Formula & Space group & System & Method & Remark & Result & lab value \\
\hline
GdNbO4 & C2/c & Re substituting for Nb, 1 in 4 & HSE & doubtful & calculated widest gap near the Fermi level 2.272 eV & undoped GdNbO4 (monoclinic fergusonite, C2/c): band gap = 4.93 eV (powder, UV-vis diffuse reflectance) \\
trigonal Ba$_{5}$Ta$_{4}$O$_{15}$ & P$\bar{3}$m1 & Mn$_\text{Ta}$ (3-fold site), 1 in every 4 substituted & HSE & doubtful: the run may have ended in a false, metastable or unconverged electronic or spin state & calculated widest gap near the Fermi level 2.937 eV; calculated gap between filled and empty levels 0.462 eV & undoped Ba5Ta4O15 (hexagonal layered perovskite, P-3m1): optical gap = 3.97 eV (powder, 298 K, UV-vis diffuse reflectance) \\
tetragonal Al$_{2}$S$_{2}$Se & I4$_{1}$md & S$_\text{Se}^{0}$, 40-atom supercell & HSE & - & calculated widest gap near the Fermi level 3.888 eV; calculated gap between filled and empty levels 3.888 eV & - \\
monoclinic HfSn$_{3}$O$_{8}$ & Cm & O$_\text{i}^{0}$, 36-atom supercell & evGW0@PBEsol & - & calculated widest gap near the Fermi level 4.289 eV; calculated gap between filled and empty levels 4.289 eV & - \\
CrVO4-type InPO$_{4}$ & Cmcm & Ge$_\text{In}$, 1 in every 6 substituted & HSE & - & calculated widest gap near the Fermi level 2.119 eV; calculated gap between filled and empty levels 0.992 eV; net spin moment of the cell 1 μB; largest spin moment on one atom 0.295 μB & undoped InPO4 (orthorhombic, Cmcm): band gap = 4.5 eV \\
Y4Al2O9 & P21/c & - & HSE & - & calculated widest gap near the Fermi level 6.046 eV; calculated gap between filled and empty levels 6.046 eV & - \\
monoclinic ordered InP$_{0.6}$As$_{0.4}$ & C2 & Ga$_\text{In}$ (site 3 of 3), 1 in every 20 substituted & HSE & - & calculated widest gap near the Fermi level 1.117 eV; calculated gap between filled and empty levels 1.117 eV & InP0.6As0.4 (alloy, F-43m): band gap = 0.93 eV (film, 4 K, photoluminescence) \\
orthorhombic ordered PbS$_{0.625}$Se$_{0.375}$ & Pmm2 & H$_\text{i}^{0}$, 32-atom supercell & HSE & - & calculated widest gap near the Fermi level 0.697 eV; calculated gap between filled and empty levels 0.000 eV & - \\